Benchmark for NaOH (P21/m)

Volume: measured: 10.98 Å³/atom (diffraction) | calculated: LDA 9.309 Å³/atom; PET-MAD-S 1.6+D3(BJ) (machine-learned potential) 9.577 Å³/atom; PBE+D3(BJ) 9.944 Å³/atom; r²SCAN+rVV10 9.7 Å³/atom